CsBiTe2 (space group R3m); hybrid DFT (HSE06); theoretical minimum vertical band gap 1.837 eV; Hill shear modulus 13.84 GPa; E_VRH 35.24 GPa; single-crystal elastic constant C11 42.53 GPa; single-crystal elastic constant C12 16.30 GPa; single-crystal elastic constant C13 16.92 GPa
ilmenite-type magnesium metasilicate, -3% uniaxial deformation along [1-100]; hybrid DFT (HSE06); theoretical minimum vertical band gap 8.390 eV; hole conductivity effective mass (directional harmonic mean) 1.514 m₀; E(ε) − E(0) 10.40 meV/atom; uniaxial tensile stress (negative in compression) -12.53 GPa; vs experimental value: unstrained MgSiO3 (enstatite, Pbca): band gap 8.8 eV (300 K, normal-incidence specular reflectance)
Ca3CoO (space group Pm-3m); DFT-LDA (remark: doubtful); net spin moment 0.1 μB per atom
Ga2BiSb (space group Pmm2); PET-MAD-S 1.6 (machine-learned potential); total energy minus that of the P-4m2 configuration in which 17% of pairs are unlike 2.619 meV/atom
Mo5RuGe2 (space group P-4m2); DFT (PBEsol); bulk modulus B 259 GPa
Ag2NiGeSe4 (space group I-4), spins alternating (110) planes; DFT (r2SCAN) (remark: doubtful); net spin moment 0.0 μB per atom
EuAu (space group Cmcm), +1.6% (001) biaxial strain; DFT (PBEsol); volume per atom 26 Å^3/atom
silver indium telluride (AgInTe2) (space group I-42d); DFT (r2SCAN); Hill shear modulus 14.13 GPa; E_VRH 38.08 GPa; single-crystal elastic constant C11 52.97 GPa; single-crystal elastic constant C12 35.48 GPa; single-crystal elastic constant C13 36.11 GPa
Pt2Si3 (space group P-3m1); SCAN (remark: doubtful: it includes the strain energy of another functional's geometry); formation energy -0.5 eV per atom
Ga4Al3InAs6Sb2 (space group Cm), +2.4% uniaxial deformation along [100]; DFT (r2SCAN); volume per atom 25 Å^3/atom
C4H8N2O3 (space group P21), at 2 GPa; HSE06+D3; lattice constant a 4.956 Å; unit cell dimension b 6.400 Å; cell length c 7.907 Å; D_calc 1.753 g/cm3; average nearest-neighbour interatomic distance 1.111 Å; shortest center-to-vertex distance in the O coordination polyhedron 1.244 Å; vs experimental value: C4H8N2O3 (P21): a = 5.062, b = 6.7, c = 8.054 Å (single crystal, 90 K, single-crystal X-ray diffraction, on the paper's own axes)
ilmenite cadmium titanate, at 6 GPa; DFT-LDA; theoretical Eg 3.0 eV; vs experimental value: CdTiO3 (R-3): band gap 4.0 eV (film, 151.04 nm, UV-Vis transmission)
MoFeIr2 (space group P4/mmm), +1.2% uniaxial strain along [001]; mTASK; N(E) within ~0.2 eV of EF 0.568 states/eV per atom; ⟨vF⟩ 4.687 10⁵ m/s
Pt2Zn (space group P63/mmc); hybrid DFT (HSE06); formation energy -0.4 eV per atom
C6H9N3S2 (space group P21); DFT-LDA; hole conductivity effective mass (directional harmonic mean) 2.997 m₀
Ag2AuSn4 (space group C2/m); DFT (r2SCAN); bulk modulus B 65 GPa